Computed values

We ran r²SCAN+rVV10 on Mg [#227] and found that its mean surface energy of the equilibrium shape is 0.70 J/m², its flatness of the equilibrium shape is 1, its elongation of the equilibrium shape is 1, its sphericity of the equilibrium shape is 0.95 and its formation energy of a 5 nm particle is 0.207 eV per atom. In experiments on Mg (P63/mmc), the mean surface energy is 0.79 J/m². When the (112) surface of Cu2ZnHfTe4 [I-4] is calculated with DFT (r2SCAN) (remark: may be polar), the surface energy is 0.31 J/m2. We ran DFT (r2SCAN) on a CuNbN₂(011̄2) slab [#166] and found that its ionization energy is 4.96 eV. We ran hybrid DFT (HSE06) on SiO₂ [#72] and found that its theoretical band gap is 7.62 eV. Measurements on SiO2 (phase not stated) find a band gap of 9.0 eV (300 K). We ran a learned potential, on slabs that it relaxed and DFT didn't on Li₅Ta₆Se₁₂ [#162] and found that its mean surface energy of the equilibrium shape, from slabs that a learned potential relaxed and DFT didn't is 0.87 J/m², its share of the equilibrium shape on its main form of face, from slabs that a learned potential relaxed and DFT didn't is 48 %, its flatness of the equilibrium shape, from slabs that a learned potential relaxed and DFT didn't is 2.19, its elongation of the equilibrium shape, from slabs that a learned potential relaxed and DFT didn't is 1 and its sphericity of the equilibrium shape, from slabs that a learned potential relaxed and DFT didn't is 0.83. We ran HSE06+D3 on Cd₄TeSe₃ [#215] and found that its formation energy is -0.62 eV/atom. We ran DFT (r2SCAN) on a NbNi₆Al(112) slab [#123] (treated as non-magnetic) and found that its work function is 4.97 eV. When Y₅Ta₂N₅ [#139] is calculated with DFT (r2SCAN), the formation energy is -1.58 eV/atom. We ran DFT (r2SCAN) on Eu2Hf7N11 [C2/m] and found that its volume is 12.8 Å³/atom. We ran r²SCAN+U on a MgNi₂(BO₃)₂(101) slab [#58] and found that its surface energy is 0.86 J/m2. When a C15 TiCr₂(331) slab (treated as non-magnetic) is calculated with DFT (r2SCAN), the work function is 3.79 eV. We ran DFT (r2SCAN) on cubic Laves phase LaPt₂ and found that its volume is 19.9 Å³/atom. In experiments on it, the volume is 19.43 Å³/atom (diffraction).